Simulation summary

Within r2SCAN, a neutral Sb-on-As antisite in monoclinic In$_7$As$_2$Sb$_5$ in C2/m, #12 (42 atoms/cell) is found to have a density of states within about 0.4 eV of the Fermi level of 0.522 states/eV per atom.
Within r2SCAN, a neutral vanadium monovacancy in cubic K$_2$VBr$_6$ in Fm$\bar{3}$m, #225 (36 atoms/cell) (remark: doubtful) is found to have a density of states within about 0.4 eV of the Fermi level of 0.628 states/eV per atom, a spin polarisation near the Fermi level of 9.70 % and a net spin moment of the cell of 5.171 μB.
Within LDA, the (101) anatase titania surface in I4$_1$/amd, #141 (14.0 Å slab) is found to have an ionization energy of 7.73 eV. Experimentally, it has an ionisation energy of 8.07 eV ((101) face, photoelectron spectroscopy).
Within PBEsol, orthorhombic calcium ferrate(IV) is found to have a volume of 10.2 Å³ per atom.
trigonal RhCoNiAl$_3$ in P3m1, #156 was studied in OFR2, where its magnetic moment equals 0.20 μB per atom.
the (010) monoclinic InGa$_2$PSb$_2$ surface in Cm, #8 (6.4 Å slab) was studied in r2SCAN, where its ionization energy equals 4.96 eV.
A neutral Mg interstitial in monoclinic MgNiF$_5$ in C2/c, #15 (pure-element reservoirs, 28-atom supercell) was studied in r2SCAN (remark: not the ground state), where its formation energy equals -7.93 eV.
Within LDA, cubic ordered K$_{0.75}$Na$_{0.25}$H in Pm$\bar{3}$m, #221 is found to have a volume of 18.8 Å³ per atom.
Within DD-r²SCANH, trigonal Pb$_3$Mn$_3$P$_2$TeO$_{14}$ in P321, #150 (remark: not the ground state) is found to have a calculated widest gap near the Fermi level of 4.493 eV, a calculated gap between filled and empty levels of 4.493 eV and a largest spin moment on one atom of 4.327 μB.
Within HISS, the (010) surface of Ti3VC2N2 in Cm (4.5 Å film) is found to have a density of states within about 0.2 eV of the Fermi level of 0.261 states/eV per atom.
Within r²SCAN+D3(BJ), a 2D form of orthorhombic NaH$_3$O$_2$ in Pbca, #61 (1 monolayer) is found to have an electron effective mass of 0.69 electron masses.
Within r²SCAN+D3(BJ), SrGeSe3 in C2/m is found to have a calculated band gap of 1.50 eV.
A 2D form of WMo$_2$Se$_4$Te$_2$ was studied in optB86b-vdW (remark: doubtful), where its ionization energy equals 5.58 eV.
Within HSE06, a neutral Mg interstitial in rhombohedral Mg$_3$TiTa$_3$N$_8$ in R$\bar{3}$m, #166 (pure-element reservoirs, 30-atom supercell) (remark: doubtful: it includes the strain energy of another functional's geometry) is found to have a formation energy of -2.34 eV.
cubic Ag$_6$BiPSe$_8$ in F$\bar{4}$3m, #216 was studied in HSE06 (remark: doubtful: it includes the strain energy of another functional's geometry), where its formation energy equals -0.11 eV per atom.
Within HSE06, As substituting for S (next to 6 Pb) in Pb6SnS7 in R-3 (1 in 28) is found to have a calculated gap between filled and empty levels of 0.000 eV.